[HSE06] tantala [No. 63], neutral O vacancy defect (Vac_O) (site 2 of 3), 42-atom cell: computed largest energy gap near the Fermi level = 4.491 eV, computed E_LUMO − E_HOMO = 0.049 eV [expt.: undoped Ta2O5 (Amm2): band gap = 4.0 eV (powder, diffuse reflectance)]